With GGA-PBEsol, we obtain for C36 Co₂Nb a DOS within ~0.4 eV of EF of 1.488 states/eV per atom.
Calculations on BN (Fmm2) (-1.2% uniaxial deformation along [100]) with GFN1-xTB (tight binding) yield a cell volume per atom of 9.2 Å3/atom. When unstrained BN (F-43m) is measured, the volume is 5.91 Å³/atom (diffraction).